DFT results

[PET-OMat-S (machine-learned potential)] ScIn2SiS2 (C2/c): atomic volume = 22.4 Å3/atom
[r²SCAN] CaTiIrAl (F-43m): unit-cell parameter a = 6.455 Å, volumetric mass density = 7.585 g/cm^3, average distance from each atom to its closest neighbor = 2.795 Å
[PBEsol+DMFT] MnVB6 (Cm): max. long-lived d moment (PM state) = 0.600 μB, largest instantaneous d-electron local moment = 1.937 μB, m*/m_band = 1.656
[rev-vdW-DF2] ordered Mo0.25W0.75Te2 (Imm2), +2% isotropic strain within the (010) plane: electron effective mass = 0.62 m₀
[rev-vdW-DF2] Hf2Sn3S2Se8 (P3m1), +4.5% biaxial strain in the (0001) plane, other dimensions held: theoretical direct gap Eg,dir = 0.660 eV
[PET-OMat-S (machine-learned potential)] InSiTe3, 2D slab, in-plane strain: -3%, biaxial: E_strain = 15.69 meV atom⁻¹, average in-plane stress (tensile positive) = -2.025 N/m
[optB88-vdW] Cu2SnTe3 (Imm2), +1.5% isotropic strain within the (010) plane: atomic volume = 31.1 Å3/atom
[r²SCAN+D3(BJ)] C6H14N2 (P21/c), +2.25% isotropic strain within the (001) plane: atomic volume = 7.7 Å3/atom [measured: unstrained C6H14N2 (P21/c): volume = 8.56 Å³/atom (170 K, diffraction)]